Computed values

At the vdW-DF-C09 level, In2Sc3N5 in I4/mmm shows a theoretical band gap of 0.4 eV.

According to GGA-PBE, MoWGe2Si2(110) in C2/m (6.1 Å film) has a mean distance to the nearest neighbour of 2.575 Å, a distance between the film's outermost nuclei of 5.069 Å and a shortest distance between two atoms of 2.525 Å.

At the r²SCAN level, NiLaSi(100) in I41md (8.4 Å film) shows a density of states within about 0.2 eV of the Fermi level of 0.743 states/eV per atom.

According to revPBE, NiCoTa4 in I422 has a density of states within about 0.4 eV of the Fermi level of 0.914 states/eV per atom.

According to HSE, a sheet of BiSbSeTe2 in P2/m (2 layers) has an ionization energy of 5.2 eV.

According to GGA-PBE, AlFe2Si in Fm-3m has a density of states within about 0.2 eV of the Fermi level of 0.772 states/eV per atom and a mean Fermi velocity of 3.219 10⁵ m/s.

According to r²SCAN, Pt2AlTh in Cmcm has a volume of 20 Å³ per atom.

At the DFT-LDA level, MnTiSr2O6 in Fm-3m (remark: not the ground state) shows a largest spin moment on one atom of 2.495 μB.

At the DFT-LDA level, the (10-10) surface of Ti2CrN3 in P-3m1 (10.3 Å film) (remark: doubtful: it includes the strain energy of another functional's geometry) shows a surface energy of 3.1 J/m².

According to r2SCAN+rVV10, the (11-20) surface of GeSi5 in P3m1 (7.8 Å film, hydrogen-capped) has a theoretical smallest direct gap of 1.404 eV.

At the GGA-PBE level, a (010) film of Ni4GeSi (about 10 Å thick (on the ordered crystal's own axes), with Pt for the outermost Ge) shows a density of states within about 0.2 eV of the Fermi level of 0.733 states/eV per atom.

At the GGA-PBE level, InCuSSe(11-20) in P3m1 (8.0 Å film) shows an ionization energy of 4.9 eV.

Measurements on Ni (Fm-3m) find a saturation moment per atom of 0.61 μB (fcc, 0 K). According to GGA-PBEsol, Ni in Fm-3m has a magnetic moment of 0.7 μB per atom.

According to r²SCAN, Cd substituting for Na in NaIO2F2 in Cmcm (1 in 4) has a largest spin moment on one atom of 0.242 μB.

At the GGA-PBE level, zinc blende magnesium telluride(110) (11.5 Å film) shows a surface energy of 0.3 J/m².

According to rev-vdW-DF2, a sheet of orthorhombic thallium monofluoride in Pbcm (3 layers) has a theoretical band gap of 3.1 eV.

According to WC, CuAu-type BiLi(110) (11.8 Å film) (remark: doubtful) has a density of states within about 0.2 eV of the Fermi level of 0.346 states/eV per atom.

According to GGA-PBEsol, a neutral vacancy on the Y sublattice in NbYBe2Si2 in P-3m1 (24-atom cell, from the pure elements) (remark: doubtful: it includes the strain energy of another functional's geometry) has a formation energy of 5.5 eV.

At the MACE-MPA-0 (machine-learned potential) level, LiNa3Cs4Si2O8 in P1 shows a shear modulus (Hill average) of 10.35 GPa, a Young's modulus (Hill average) of 27.75 GPa, a highest zone-centre vibration of the computed cell of 891.0 cm⁻¹, a Poisson's ratio (Hill average) of 0.340, a longitudinal speed of sound in a polycrystal of 3.295 km/s and a transverse speed of sound in a polycrystal of 1.622 km/s.

At the GGA-PBE level, a (001) film of MoTi (about 10 Å thick ({211} on the underlying cubic axes)) shows a work function of 3.4 eV.

According to DFT-LDA, neutral Bi on the Te site in Bi2O2Te (bismuth oxytelluride) in I4/mmm (25-atom cell) has a density of states within about 0.4 eV of the Fermi level of 0.161 states/eV per atom.

According to HSE, Bi on the Se site (site 3 of 3) in WSeS (tungsten sulfide selenide) in P3m1 (16.7% Bi) has a theoretical gap between filled and empty levels of 0.000 eV.

According to GGA-PBE, IrRu(10-11) in R-3m (9.4 Å film) has a mean distance to the nearest neighbour of 2.626 Å, a distance between the film's outermost nuclei of 8.527 Å and a shortest distance between two atoms of 2.579 Å.

According to WC, Cd on the Sb site (site 1 of 2) in a sheet of BiScSb2Te6 (1 in 4) (remark: doubtful) has a work function of 5.1 eV.

According to GGA-PBEsol, TaW2C3 in Pm has a volume of 11 Å³ per atom.

At the DFT-LDA level, the (010) facet of NiSi (nickel monosilicide) in Pmmn (8.1 Å film) shows a density of states within about 0.2 eV of the Fermi level of 0.312 states/eV per atom.

At the PBE+D3(BJ) level, Al2NP(11-20) in P3m1 (10.5 Å film) shows an electron affinity of 4.0 eV.

At the GGA-PBEsol level, Al2In3ScN6 in Cm shows a formation energy of -0.7 eV per atom.

As measured, AlLiSi2O6 (C2/c) has a volume of 9.72 Å³/atom (diffraction). According to SevenNet-0 (machine-learned potential), AlLiSi2O6 in C2/c has a volume of 10 Å³ per atom.

According to DFT-LDA, the (11-20) surface of delta-WN in P-6m2 (10.0 Å film) has a density of states within about 0.2 eV of the Fermi level of 0.463 states/eV per atom.

At the optB86b-vdW level, a sheet of YCl3 (yttrium trichloride) in C2/m (1 layer) shows an electron affinity of 3.5 eV.

At the r2SCANh level, N substituting for O (site 2 of 3) in SnSi2O6 in C2 (1 in 24) shows a theoretical gap between filled and empty levels of 2.307 eV, a net spin moment of the cell of 1 μB and a largest spin moment on one atom of 0.592 μB.